First-principles data

Ca₂Ga₆SiGe (space group Amm2) | r²SCAN | volume: 20 Å³/atom
W₂Ru₅Pt (space group Amm2) | HSE12 | calculated band gap: 0.0 eV
Mo3IrN (space group Pm-3m), on the lattice of Cr3IrN | GGA-PBEsol | mean distance to the nearest neighbour: 2.041 Å | mean distance from the Mo site to its 2 nearest neighbours: 1.885 Å
Sr2LuInTe4 (space group P2/m) | DFT-LDA (remark: doubtful: it includes the strain energy of another functional's geometry) | energy of formation: -1.2 eV/atom
Cu₂AlGaO₄ (space group R3̄m) | MACE-MPA-0+D3(BJ) (machine-learned potential) | energy of formation: -1.8 eV/atom
chalcopyrite AgInTe₂, biaxially strained by +0.5% in the (100) plane | HSE | volume: 34 Å³/atom; vs observed: unstrained AgInTe2 (I-42d): volume 33.02 Å³/atom (diffraction)
HfTi₂PdNi₃P₄ (space group Pm) | rev-vdW-DF2 (remark: doubtful: it includes the strain energy of another functional's geometry) | energy of formation: -1.0 eV/atom
YLuCu₂In₄ (space group Amm2) | r²SCAN | calculated band gap: 0.0 eV
Y₄HfZr₃O₁₄ (space group R3̄m), biaxially strained by +1.5% in the (0001) plane | r²SCAN | strain normal to the (0001) plane: -1.102 %
Cs₂Ag₂ZrSe₄ (space group C2) | GGA-PBEsol | calculated band gap: 0.2 eV
BaAu₂HfS₄ (space group I222) | SCAN (remark: doubtful: it includes the strain energy of another functional's geometry) | energy of formation: -1.3 eV/atom
Hf₃ZrC₂S₂ (space group P6̄m2), ordering with P6̄m2 symmetry, 15% of pairs unlike | r2SCAN-L (remark: doubtful: it includes the strain energy of another functional's geometry) | energy of formation: -1.5 eV/atom
Ruddlesden-Popper Ba₄Zr₃S₁₀ (space group I4/mmm), [110] axis strained uniaxially by +1.5% | HSE | volume: 26 Å³/atom
W₂S₃Se (space group P3m1) | vdW-DF2 | calculated smallest direct gap: 1.060 eV
CsSrSb (space group P6₃/mmc) | GGA-PBEsol | bulk modulus: 25 GPa
Co₅Pt₂Ni (space group R3m) | EAM (force field) | lowest optical phonon at the zone centre (negative if imaginary): 33.85 cm⁻¹
Sn₃Zn₂CdSe₃Te₃ (space group P31m) | PET-MAD-S 1.6 (machine-learned potential) | lowest optical phonon at the zone centre (negative if imaginary): 40.05 cm⁻¹
CsRbCdFeH6 (space group P3m1) | r²SCAN | shear modulus (Hill average): 13.62 GPa | Young's modulus (Hill average): 34.41 GPa | elastic constant C11: 35.31 GPa | elastic constant C12: 15.01 GPa | elastic constant C13: 1.03 GPa
Na2LiMnH6 (space group P-3m1) | PET-OMat-S (machine-learned potential) (remark: without LO-TO splitting) | top optical phonon: 1701 cm-1
AgBC4N4 (space group P-43m), at 6 GPa | HSE | volume: 17 Å³/atom
Au₂HgSiSSe₃ (space group Cm) | r2SCANh | calculated band gap: 1.4 eV
Ag7Ni (space group C2/m) | SevenNet-0 (machine-learned potential) (remark: without LO-TO splitting) | top optical phonon: 194 cm-1
NaN3 (space group R-3m) | MACE-MPA-0 (machine-learned potential) | volume: 16 Å³/atom
HfTi₅C₄ (space group P3m1), pressurized to 8 GPa | r²SCAN | lattice constant a: 3.057 Å | lattice constant c: 15.02 Å | density: 6.365 g/cm³ | mean distance to the nearest neighbour: 2.095 Å | shortest distance from Ti to its first shell of neighbours: 2.049 Å | longest distance from Ti to its first shell of neighbours: 2.189 Å
AuInSn4 (space group I-4m2) | SevenNet-l3i5 (machine-learned potential) | energy of formation: 0.0 eV/atom
COS (space group R3m), pressurized to 3 GPa | r2SCAN+D3(BJ) (remark: without LO-TO splitting) | top optical phonon: 2049 cm-1; vs observed: COS (R3m): highest zone-centre phonon 2004 cm⁻¹ (film, 65 K, infrared transmission at normal incidence)
PbZnSTe (space group I4̄m2), lattice fixed to that of PbCdSTe | HSE (remark: doubtful) | calculated smallest direct gap: 1.413 eV
NaDyO₂ (space group R3̄m) | r²SCAN (remark: doubtful: the average over energy may be far from the value at the Fermi level itself, and can even change the other way) | density of states within about 0.2 eV of the Fermi level: 1.022 states/eV per atom
BI₃ (space group P6₃/m), pressurized to 8 GPa | r²SCAN | hole mass (harmonic mean over directions): 0.529 m_e
Ti₃Ru₃IrPt₂Sn₃ (space group Imm2), [100] axis strained uniaxially by +0.75% | r²SCAN (remark: doubtful: the average over energy may be far from the value at the Fermi level itself, and can even change the other way) | density of states within about 0.4 eV of the Fermi level: 0.322 states/eV per atom
Fe₂AgSe₂ (space group I4/mmm), lattice fixed to that of Fe₂TlSe₂ | HSE | calculated band gap: 0.0 eV
Zn₄Cd₆SeSTe₈ (space group P1), biaxially strained by +0.5% in the (001) plane | mBJ | calculated band gap: 1.9 eV